First-principles data

| Formula | Symmetry | Method | Result | expt. |
|---|---|---|---|---|
| Ba3MgTa2O9 | P-3m1 | LDA | lattice constant a 5.695 Å; lattice constant c 7.000 Å | a = 5.773, c = 7.094 Å (hexagonal perovskite, B-site ordered, ceramic, powder XRD) |
| hexagonal close-packed zinc | - | AM05 | bulk modulus 82 GPa | bulk modulus 69.4 GPa |
| rocksalt rubidium hydride | Fm-3m | AM05 | formation energy -0.13 eV per atom | formation enthalpy -52.3 kJ/mol (single crystal, 298 K) |
| scheelite LLF | - | PBE+D3 | lattice constant a 5.143 Å; lattice constant c 10.599 Å | a = 5.13, c = 10.55 Å |